DFT results

TiRh3 (space group Pm-3m) / BEEF-vdW (remark: without LO-TO splitting) / top zone-centre optical mode 215 1/cm
CdI2-type SiS2 (space group P-3m1), +1% uniaxial strain along [11-20] / BEEF-vdW (remark: without LO-TO splitting) / top zone-centre optical mode 559 1/cm [experiment: unstrained SiS2 (bulk chain structure of edge-sharing tetrahedra, Ibam): highest zone-centre phonon = 630 cm⁻¹ (Raman)]
tetragonal AgLi2PS4 (space group I-42m) / r2SCAN (remark: without LO-TO splitting) / top zone-centre optical mode 526 1/cm
MgAg2GeTe4 (space group I-42m) / PET-OMAD-S (machine-learned potential) (remark: without LO-TO splitting) / top zone-centre optical mode 247 1/cm
orthorhombic Pb2PtCaO6 (space group Cmmm), under 2.5 GPa pressure / HSE06 (remark: without LO-TO splitting) / top zone-centre optical mode 671 1/cm
tetragonal BiMgK (space group P4/nmm), under 8 GPa pressure / r2SCAN (remark: without LO-TO splitting) / top zone-centre optical mode 299 1/cm
tetragonal Pt5PdCo2 (space group I4/mmm), [001] axis strained uniaxially by +1.2% / MACE-MPA-0 (machine-learned potential) (remark: without LO-TO splitting) / top zone-centre optical mode 222 1/cm
trigonal La2BaSe3 (space group P-3m1) / PBEsol (remark: without LO-TO splitting) / top zone-centre optical mode 183 1/cm
CdIn2GeSbAs3 (space group Cm), +1.5% uniaxial strain along [010], other dimensions held / SevenNet-l3i5 (machine-learned potential) (remark: without LO-TO splitting) / top zone-centre optical mode 218 1/cm
Föppl-structure lithium peroxide, [11-20] axis strained uniaxially by -1.5% / PBEsol (remark: without LO-TO splitting) / top zone-centre optical mode 829 1/cm [experiment: unstrained LiO (P63/mmc): highest zone-centre phonon = 790 cm⁻¹ (powder, Raman)]
Ba2Zn2BiSbF2 (space group P4mm) / PBEsol (remark: without LO-TO splitting) / top zone-centre optical mode 230 1/cm
monoclinic Hg2Cd4S3TeSe2 (space group Cm), (001) in-plane biaxial strain of -1.2% / Stillinger-Weber (force field) (remark: without LO-TO splitting) / top zone-centre optical mode 355 1/cm
cubic MgBa3O (space group Pm-3m), (001) in-plane biaxial strain of +2% / SevenNet-0 (machine-learned potential) (remark: without LO-TO splitting) / top zone-centre optical mode 172 1/cm
tetragonal CuAu3 (space group I4/mmm) / r2SCAN (remark: without LO-TO splitting) / top zone-centre optical mode 155 1/cm
rhombohedral Ga4InP3Sb2 (space group R3m), (0001) in-plane biaxial strain of +1.5% / r2SCAN (remark: without LO-TO splitting) / top zone-centre optical mode 356 1/cm
rhombohedral AlInPSb (space group R3m), [1-100] axis strained uniaxially by +2.4% / MACE-MPA-0 (machine-learned potential) (remark: without LO-TO splitting) / top zone-centre optical mode 401 1/cm
monoclinic Al2Cu2Ag (space group Cm) / PBEsol (remark: without LO-TO splitting) / top zone-centre optical mode 324 1/cm
rhombohedral BiYSc6O12 (space group R-3) / MACE-MPA-0 (machine-learned potential) (remark: without LO-TO splitting) / top zone-centre optical mode 582 1/cm
Ce3InN (space group Pm-3m) / r2SCAN (remark: doubtful; without LO-TO splitting) / top zone-centre optical mode 319 1/cm
tetragonal InCu2Rh (space group I-4m2) / PBEsol (remark: without LO-TO splitting) / top zone-centre optical mode 226 1/cm
trigonal Ga2In2As3Sb (space group P3m1), (0001) in-plane biaxial strain of +1% / GFN1-xTB (tight binding) (remark: without LO-TO splitting) / top zone-centre optical mode 243 1/cm
La2CoNiO6 (space group R-3), +2.4% shear strain between [11-20] and [1-100] / PBEsol (remark: doubtful; without LO-TO splitting) / top zone-centre optical mode 573 1/cm
Y2BiO2 (space group I4/mmm), +2.4% biaxial strain in the (100) plane / SevenNet-l3i5 (machine-learned potential) (remark: without LO-TO splitting) / top zone-centre optical mode 487 1/cm
rhombohedral TiZn2GeO6 (space group R3) / PBE0+SOC (remark: without LO-TO splitting) / top zone-centre optical mode 789 1/cm
rhombohedral AuCuO2 (space group R-3m) / PBEsol (remark: without LO-TO splitting) / top zone-centre optical mode 636 1/cm
orthorhombic TiZrHf2O8 (space group Cmm2), (001) in-plane biaxial strain of +2.4% / PBEsol (remark: without LO-TO splitting) / top zone-centre optical mode 744 1/cm
Sr3PCl3 (space group Pm-3m) / BEEF-vdW (remark: without LO-TO splitting) / top zone-centre optical mode 213 1/cm
hexagonal NiPtCo4 (space group P6/mmm), under 6 GPa pressure / EAM (force field) (remark: without LO-TO splitting) / top zone-centre optical mode 330 1/cm
In2Ga3NAs4 (space group R3m), +3% biaxial strain in the (0001) plane / PBEsol (remark: without LO-TO splitting) / top zone-centre optical mode 564 1/cm
tetragonal MnCoCaGe2 (space group I-4m2), biaxially strained by +1.5% in the (001) plane, cell otherwise fixed / PET-OMat-S (machine-learned potential) (remark: without LO-TO splitting) / top zone-centre optical mode 270 1/cm
tetragonal Rb2Ca2SbBi (space group P4mm) / SevenNet-0 (machine-learned potential) (remark: doubtful: it relaxed to a cell whose proportions differ from the given one's by over 8%; without LO-TO splitting) / top zone-centre optical mode 161 1/cm
tetragonal CuLaO (space group P4/nmm), keeping the LaAuO lattice / HISS (remark: without LO-TO splitting) / top zone-centre optical mode 455 1/cm